Simulation summary

Calculations on Al$_5$BSb$_6$ (P3m1, No. 156) with MACE-MPA-0 (machine-learned potential) yield a lowest q = 0 optical phonon frequency ν$_{opt}$ (minus sign if imaginary) of 32.00 cm⁻¹. With PBEsol, we obtain for trirutile WCr$_2$O$_6$ (ferromagnetic (100) planes stacked antiferromagnetically) a density of states within about 0.4 eV of the Fermi energy of 0.202 states/eV per atom, a largest on-site spin moment of 2.547 Bohr magnetons and an energy difference ΔE relative to the ferromagnetically initialised solution of -7.71 meV per Cr atom. When WCr2O6 (P42/mnm) is measured, the ordered moment is 2.14 μB (for Cr, 4.2 K). With LDA, we obtain for CsRbPdBr5Cl (Imm2) (remark: doubtful) a m$_e$* of 0.53 m0. With PET-OMAD-S (machine-learned potential), we obtain for GaAl2BN4 (Pm) a V/N of 9.5 A^3/atom. Calculations on Zr6FeTeS (P-6) with PET-OMat-S (machine-learned potential) yield a formation energy per atom of -0.63 eV atom⁻¹. Calculations on orthorhombic ZnGeN$_2$ (-2.4% equibiaxial strain in (001)) with PBE yield a maximum first-shell Zn–neighbour separation r$_{max}$ of 2.051 angstrom and an out-of-plane strain normal to (001) of 1.129 %. With PBE, we obtain for NiPtFePd (Pmmm, No. 47) a D$_{calc}$ of 12.66 g/cm³, a mean nearest-neighbor separation of 2.656 angstrom, a lattice constant a of 3.664 angstrom, a cell length b of 3.847 angstrom, a cell length c of 3.871 angstrom and an average nearest-neighbor distance at the 12-coordinate Pd site of 2.683 angstrom. With GW (G₀W₀@LDA), we obtain for wurtzite InP (P6$_3$mc, No. 186) (under uniaxial strain of +3.6% in the [0001] direction, other dimensions fixed) a computed E$_g$ of 0.91 eV. Measurements on InP (P63mc) find a band gap of 1.42 eV (nanostructure, 300 K, photoluminescence). With PBEsol, we obtain for Ga$_2$Al$_2$SiO$_8$ (C2/m, No. 12) (under uniaxial strain of +0.8% in the [100] direction) a computed E$_g$ of 3.30 eV. With RPBE, we obtain for β-Si$_3$N$_4$ a computed minimum vertical band gap of 4.326 eV. In the lab, Si3N4 (γ, spinel, Fd-3m) shows a band gap of 5.05 eV (direct). With PBE, we obtain for NbN (I4$_1$md, No. 109) (-2.25% (001) biaxial strain, out-of-plane dimension fixed) (remark: doubtful: the gap is so narrow that the bands may be crossed or inverted) a computed minimum vertical band gap of 0.822 eV. With SCAN, we obtain for C15 Al$_2$Ca (Fd-3m, No. 227) (remark: doubtful: it includes the strain energy of another functional's geometry) a formation energy per atom of -0.35 eV atom⁻¹. Experimentally, Al2Ca (Fd-3m) has a formation enthalpy of -100 kJ/mol. With LDA, we obtain for TiSi$_2$ (Fm-3m, No. 225) (remark: doubtful: the cell is unstable against strain in DFT) a C11 of 8.72 GPa, a C12 of 148.6 GPa and a C44 of -55.88 GPa. Calculations on Al$_3$AuLi$_2$O$_6$ (C2/m, No. 12) with PBE yield an average nearest-neighbor distance at the 2-coordinate Au site of 2.003 angstrom. With PBE, we obtain for CdMgGe$_2$O$_6$ (R3, No. 146) a computed E$_g$ of 2.28 eV. Calculations on InAl$_3$Cd$_2$Se$_8$ (C2, No. 5) with PET-MAD-S 1.6 (machine-learned potential) yield a bulk modulus B$_0$ of 36 GPa. Calculations on SrSnO2 (P21/m) with PBEsol yield a m$_h$* (harmonic average over directions) of 2.958 m0. With PBEsol, we obtain for WTi$_2$Ge$_6$ (C222, No. 21) a density of states within about 0.2 eV of the Fermi energy of 0.316 states/eV per atom. Calculations on Mo$_4$VSi$_{10}$ (I4/mmm, No. 139) with revTPSS yield a density of states within about 0.4 eV of the Fermi energy of 0.201 states/eV per atom. Calculations on hcp Sn with rev-vdW-DF2 yield a density of states within about 0.4 eV of the Fermi energy of 0.567 states/eV per atom. With PBE, we obtain for AlGaP$_2$ (R3m, No. 160) (under uniaxial strain of -3% in the [1-100] direction) a m$_h$* (harmonic average over directions) of 0.267 m0, an E(ε) − E(0) of 7.732 meV/atom and a longitudinal stress in uniaxial tension (+) or compression (−) of -3.873 GPa. With r2SCAN, we obtain for TiSi2O6 (C2) (+1% uniaxial strain along [010]) (remark: doubtful) a m$_e$* of 5.94 m0. Calculations on L10 PdFe with PBEsol yield a net magnetization of 1.67 μ_B/atom. In experiments on PdFe (disordered fcc, Fm-3m), the saturation moment per atom is 1.5 μB (298 K, atomically disordered). Calculations on rhombohedral TiBaO$_3$ (-3% equibiaxial strain in (0001)) with WC (remark: doubtful: the result may have an error that comes from the set-up or the analysis) yield a m$_h$* (harmonic average over directions) of 1.136 m0.